Ge6SiC (P3m1) (under biaxial strain of -0.75% in the (0001) plane) was studied in LDA, where its density of states within about 0.2 eV of the Fermi level equals 0.092 states/eV per atom.
aluminum tetraoxycarbide (Al4CO4) (Cmc21) (+2.25% axial strain in the [001] direction) was studied in GGA-PBEsol, where its calculated band gap equals 3.6 eV.
Within GGA-PBEsol, InAlBa2O5 (Fmm2) is found to have a volume of 15 Å³ per atom. When InAlBa2O5 (P63/mmc) is measured, the volume is 15.78 Å³/atom (diffraction).
Within GGA-PBEsol, ZnLi4N2 (R-3m) (remark: without LO-TO splitting) is found to have a top optical phonon of 708 cm⁻¹.
Within MS1, Al2GaN2Sb (I-4m2) is found to have an energy of formation of -0.3 eV per atom.
Within BEEF-vdW, Au2Y (I4/mmm) is found to have an energy of formation of -0.8 eV per atom. When it is measured, the formation enthalpy is -253.8 kJ/mol (high-temperature direct synthesis calorimetry).
Within rVV10, SnSeS (P2/m) (remark: without LO-TO splitting) is found to have a top optical phonon of 281 cm⁻¹.
Within GGA-PBEsol, AlCu2Ba (P63/mmc) is found to have a resistivity at 300 K of 22 μΩ cm.